Computed values

HfP₂O₆Cl₂ [P3̄m1, no. 164] by r²SCAN + spin-orbit coupling -> spin-orbit-induced spin splitting in the valence band 0.00 meV, spin-splitting coefficient αVB 0.00 eV Å, conduction-electron spin splitting 0.00 meV, conduction-band spin-splitting constant α 0.00 eV Å
CrCl2F [Immm] by r²SCAN+U+rVV10 shifted to the HSE06 gap -> direct absorption edge (α = 1 μm⁻¹) 4.08 eV, calculated absorption onset relative to the band gap 0.35 eV, direct absorption edge (α = 10 μm⁻¹) 4.43 eV, direct absorption coefficient at 589 nm 0.00 per μm, photovoltaic efficiency limit of a 0.5 μm film from direct optical transitions 0.0 %
CdCON₂H₄Cl₂ [P1̄, no. 2] by r²SCAN+rVV10 -> bulk modulus 20 GPa
Mg2Pt4Ga3 [Cmce] by DFT (r2SCAN) -> electronic density of states at the Fermi level N(EF) 0.31 per eV per atom
SrMg2In3 [Cmcm] by DFT (r2SCAN) -> Vzz at the Sr nucleus 2.75 ×10²¹ V/m², ηQ(Sr) 0.51, absolute value of eQV_zz/h at the strontium nucleus 20.3 MHz, highest nuclear quadrupole resonance frequency of strontium 3.30 MHz, Vzz at the Mg nucleus 0.60 ×10²¹ V/m², ηQ(Mg) 0.54
Y₄IrSe₂S [Imma, no. 74] by DFT (r2SCAN) -> per-atom electron population of the occupied Y(4d) states 2.0, barycentre of the filled part of the Y 4d band referenced to the Fermi energy -3.23 eV, per-atom electron population of the occupied Ir(5d) states 8.1, barycentre of the filled part of the Ir 5d band referenced to the Fermi energy -2.66 eV, per-atom electron population of the occupied Se(4p) states 4.7, barycentre of the filled part of the Se 4p band referenced to the Fermi energy -4.47 eV
KNaFeSi4O10 [P-1] by r²SCAN+U -> cell volume per atom 13.8 A^3/atom [experiment: volume 13.80 Å³/atom (diffraction)]
CoGaSn [I4/mmm, no. 139] by DFT (r2SCAN) -> cell volume per atom 16.0 A^3/atom